{"compound": "C₄O₂S₄", "space_group": "P2₁/c, monoclinic", "system": "at 1 GPa", "method": "r2SCAN+D3(BJ)", "volume per atom [Å^3/atom]": 15.6, "measured": "C4O2S4 (P21/c) at ambient pressure: volume 17.27 Å³/atom (293 K, diffraction)"}
{"compound": "La₆SiC₂I₆", "space_group": "C2/m, monoclinic", "method": "SevenNet-l3i5+D3(BJ) (machine-learned potential)", "volume per atom [Å^3/atom]": 32.2}
{"compound": "Ni2CuSn", "space_group": "Fm-3m", "method": "SOGGA11", "volume per atom [Å^3/atom]": 14.3, "measured": "volume 13.05 Å³/atom (diffraction)"}
{"compound": "CaYPTe", "space_group": "R3m, rhombohedral", "method": "AM05+U", "volume per atom [Å^3/atom]": 26.5}
{"compound": "Sr₂MgAl₃", "space_group": "Cm, monoclinic", "method": "MACE-MPA-0 (machine-learned potential)", "volume per atom [Å^3/atom]": 26.6, "measured": "Sr2MgAl3 (P63/mmc): volume 29.69 Å³/atom (293 K, diffraction)"}
{"compound": "AgPtCuAl₅", "space_group": "P4mm, tetragonal", "system": "-0.75% uniaxial strain along [001]", "method": "EAM (force field)", "remark": "doubtful: it relaxed to a cell whose proportions differ from the given one's by over 8%", "volume per atom [Å^3/atom]": 15.6}
{"compound": "HfCo₂NiSi₅", "space_group": "P3m1, trigonal", "method": "MACE-MPA-0 (machine-learned potential)", "volume per atom [Å^3/atom]": 14.2}
{"compound": "BaMgNH", "space_group": "P6₃mc, hexagonal", "method": "DFT (PBEsol)", "volume per atom [Å^3/atom]": 17.5}
{"compound": "HfPd₂In", "space_group": "P4/mmm, tetragonal", "method": "HSEsol+SOC", "volume per atom [Å^3/atom]": 17.6}
{"compound": "AgCu₃", "space_group": "P4/nmm, tetragonal", "method": "r2SCAN meta-GGA", "volume per atom [Å^3/atom]": 13.0}
{"compound": "ordered Mg₀.₂₅Hg₀.₇₅Se₀.₅Te₀.₅", "space_group": "Cmm2, orthorhombic", "method": "PET-OMAD-S (machine-learned potential)", "volume per atom [Å^3/atom]": 31.0}
{"compound": "Tl₂BiSbO₈", "space_group": "Immm, orthorhombic", "method": "r2SCAN meta-GGA", "volume per atom [Å^3/atom]": 13.8}
{"compound": "Ag₇Cu", "space_group": "Fmmm, orthorhombic", "method": "PET-OMat-S (machine-learned potential)", "volume per atom [Å^3/atom]": 17.1}
{"compound": "CH₄N₂O", "space_group": "P2₁2₁2, orthorhombic", "system": "at 1 GPa", "method": "HSE06+D3(BJ)", "remark": "doubtful: it relaxed to a cell whose proportions differ from the given one's by over 8%", "volume per atom [Å^3/atom]": 7.9}
{"compound": "SnGe₅Se₅Te", "space_group": "P2/m, monoclinic", "system": "at 3 GPa", "method": "DFT (PBEsol)", "volume per atom [Å^3/atom]": 22.0}
{"compound": "CdMn3Se2Te2", "space_group": "R3m", "method": "DFT (PBEsol)", "remark": "not the ground state", "volume per atom [Å^3/atom]": 28.2}
{"compound": "Co₂PdSiO₄", "space_group": "Fmm2, orthorhombic", "system": "-3% biaxial strain in the (001) plane", "method": "DFT (PBEsol)", "volume per atom [Å^3/atom]": 11.1}
{"compound": "Ti₂AlC MAX phase", "space_group": "P6₃/mmc, hexagonal", "system": "+2% uniaxial strain along [0001]", "method": "DFT (PBEsol)", "volume per atom [Å^3/atom]": 13.8}
{"compound": "In₄PbGe₃Te₄", "space_group": "Pm, monoclinic", "system": "+1.5% biaxial strain in the (001) plane", "method": "HSE06+D3(BJ)", "volume per atom [Å^3/atom]": 31.6}
{"compound": "AgInOS", "space_group": "P2₁/c, monoclinic", "method": "DFT-LDA", "volume per atom [Å^3/atom]": 18.6}
{"compound": "FeB", "space_group": "Cmcm, orthorhombic", "system": "+1% uniaxial strain along [010]", "method": "TPSS", "remark": "doubtful", "volume per atom [Å^3/atom]": 7.9, "measured": "unstrained FeB (Pnma): volume 8.23 Å³/atom (300 K, diffraction)"}
{"compound": "Hf₃P₄", "space_group": "C2/m, monoclinic", "method": "PET-MAD-S 1.6 (machine-learned potential)", "volume per atom [Å^3/atom]": 20.0}
{"compound": "antiperovskite Ba3SnO", "space_group": "Pm-3m", "method": "rSCAN", "volume per atom [Å^3/atom]": 33.0, "measured": "volume 32.34 Å³/atom (diffraction)"}
{"compound": "ordered Hf₀.₅Ti₀.₅NbO₄", "space_group": "P2/m, monoclinic", "method": "MACE-MPA-0 (machine-learned potential)", "volume per atom [Å^3/atom]": 12.1}
{"compound": "SrGeSb₂O₈", "space_group": "C2/m, monoclinic", "method": "DFT (PBEsol)", "volume per atom [Å^3/atom]": 14.2}
{"compound": "SrMnBi₂", "space_group": "I4̄m2, tetragonal", "system": "at 3 GPa", "method": "HSE06 hybrid DFT", "volume per atom [Å^3/atom]": 28.6, "measured": "SrMnBi2 (I4/mmm) at ambient pressure: volume 30.32 Å³/atom (diffraction)"}
{"compound": "Zr₂NbRh₂", "space_group": "Immm, orthorhombic", "method": "r2SCAN meta-GGA", "volume per atom [Å^3/atom]": 18.9}
{"compound": "Nb₂Ti₃V₄", "space_group": "P3̄m1, trigonal", "method": "HISS", "volume per atom [Å^3/atom]": 15.5}
{"compound": "Fe5Pt4Pd", "space_group": "Pmmm", "system": "at 8 GPa", "method": "EAM (force field)", "volume per atom [Å^3/atom]": 12.4}
{"compound": "ZrMoN₂", "space_group": "R3̄m, rhombohedral", "method": "r2SCAN meta-GGA", "volume per atom [Å^3/atom]": 11.1}
{"compound": "RbB₃S₅", "space_group": "P1, triclinic", "method": "HSE06 hybrid DFT", "volume per atom [Å^3/atom]": 22.5}
{"compound": "SrCu2SiTe4", "space_group": "I222", "method": "DFT-LDA", "volume per atom [Å^3/atom]": 26.4}